First-principles data

Calculations on Ba2VNbO6 (space group P4/mmm) with DFT (PBE) (remark: doubtful: it includes the strain energy of another functional's geometry) yield an enthalpy of formation of -2.78 eV per atom. With PBE+D3(BJ), we obtain for CuAu-I ordered InGaAs2 (remark: doubtful: it includes the strain energy of another functional's geometry) an enthalpy of formation of -0.22 eV per atom. With PET-OMat-S (machine-learned potential), we obtain for SnGe3 (space group C2/m) an enthalpy of formation of 0.04 eV per atom. With PW91, we obtain for InAlN2 (space group P-6m2) (remark: doubtful: it includes the strain energy of another functional's geometry) an enthalpy of formation of -0.43 eV per atom. Calculations on LiBiSe3 (space group R-3c) with r²SCAN+D4 (remark: doubtful: it includes the strain energy of another functional's geometry) yield an enthalpy of formation of -0.28 eV per atom. Calculations on BaSrHfSnO6 (space group F-43m) with MACE-MPA-0 (machine-learned potential) yield an enthalpy of formation of -2.95 eV per atom. Calculations on SeMoO6 (space group Amm2) with revTPSS (remark: doubtful: it includes the strain energy of another functional's geometry) yield an enthalpy of formation of -0.86 eV per atom. Calculations on CsZnAs3O6 (space group R3) with DFT-LDA (remark: doubtful: it includes the strain energy of another functional's geometry) yield an enthalpy of formation of -1.49 eV per atom. Calculations on TiSiC2 (space group P3m1) with optB88-vdW (remark: doubtful: it includes the strain energy of another functional's geometry) yield an enthalpy of formation of -0.25 eV per atom. Calculations on Zr6TiGeO16 (space group C2) with revTPSS (remark: doubtful: it includes the strain energy of another functional's geometry) yield an enthalpy of formation of -3.17 eV per atom. With DFT (r2SCAN), we obtain for w-boron nitride (remark: doubtful: it includes the strain energy of another functional's geometry) an enthalpy of formation of -1.30 eV per atom. Experiment gives BN (P63mc) a formation enthalpy of -263.2 kJ/mol (powder, 298.15 K, fluorine bomb calorimetry). Calculations on MnFe2Co4Ni5 (space group Pmmm) with DFT (PBE) (remark: doubtful: it includes the strain energy of another functional's geometry) yield an enthalpy of formation of -0.02 eV per atom. Calculations on Ni7Si4 (space group P-6m2) with rSCAN yield an enthalpy of formation of -0.45 eV per atom. With PBE+U, we obtain for ScNb2Ni2O9 (space group Cmc21) an enthalpy of formation of -2.47 eV per atom. Calculations on KAlTi2O6 (space group Amm2) with DFT (PBEsol) yield an enthalpy of formation of -2.81 eV per atom. Calculations on SrAg2Si2 (space group I4/mmm) with DFT (r2SCAN) yield an enthalpy of formation of -0.31 eV per atom. With DFT (PBEsol), we obtain for Co6PdGaN2 (space group P4/mmm) an enthalpy of formation of -0.17 eV per atom. With SevenNet-0 (machine-learned potential), we obtain for Ru2Co3Cu5 (space group P-6m2) an enthalpy of formation of 0.10 eV per atom. Calculations on InScSe3 (space group R-3c) with PW91 (remark: doubtful: it includes the strain energy of another functional's geometry) yield an enthalpy of formation of -1.02 eV per atom. With DFT-LDA, we obtain for BaSrZr2O6 (space group P4/mmm) an enthalpy of formation of -3.69 eV per atom. Calculations on BaSrZrSnO6 (space group Pmmm) with DFT (r2SCAN) yield an enthalpy of formation of -3.03 eV per atom. Calculations on CdHgTe2 (space group Pmc21) with PET-OMAD-S (machine-learned potential) yield an enthalpy of formation of -0.25 eV per atom. With r²SCAN+rVV10, we obtain for PtReSe4 (space group P2/m) (remark: doubtful: it includes the strain energy of another functional's geometry) an enthalpy of formation of -0.20 eV per atom. With MACE-MPA-0 (machine-learned potential), we obtain for Y3AlO6 (space group Cm) an enthalpy of formation of -3.39 eV per atom. With r²SCAN+D3(BJ), we obtain for Se3Cl2 (space group P21/c) an enthalpy of formation of -0.25 eV per atom. Calculations on NaCl-type protactinium nitride with revTPSS yield an enthalpy of formation of -1.73 eV per atom. With optB88-vdW, we obtain for ScInSi2O7 (space group C2) (remark: doubtful: it includes the strain energy of another functional's geometry) an enthalpy of formation of -2.96 eV per atom. Calculations on WMoTe4 (space group P-6m2) with SevenNet-l3i5 (machine-learned potential) (remark: doubtful: it includes the strain energy of another functional's geometry) yield an enthalpy of formation of -0.20 eV per atom. Calculations on indium oxide (In2O3) (space group C2/m) with DFT (PBEsol) (remark: doubtful: it includes the strain energy of another functional's geometry) yield an enthalpy of formation of -1.56 eV per atom. Measurements on In2O3 (cubic, Ia-3) find a formation enthalpy of -925.79 kJ/mol (298.15 K). Calculations on In2GaPAs2 (space group Cm) with MACE-MPA-0 (machine-learned potential) yield an enthalpy of formation of -0.28 eV per atom. With PET-OMAD-S+D3(BJ) (machine-learned potential), we obtain for silicon disulfide (SiS2) (space group P21/c) an enthalpy of formation of -0.77 eV per atom. As measured, SiS2 (Ibam) has a formation enthalpy of -250 kJ/mol (298 K, thermochemical tables). Calculations on wurtzite zinc telluride (started as wurtzite) with DFT (PBEsol) yield an enthalpy of formation of -0.39 eV per atom. Measurements on ZnTe (F-43m) find a formation enthalpy of -0.618 eV/atom (298 K).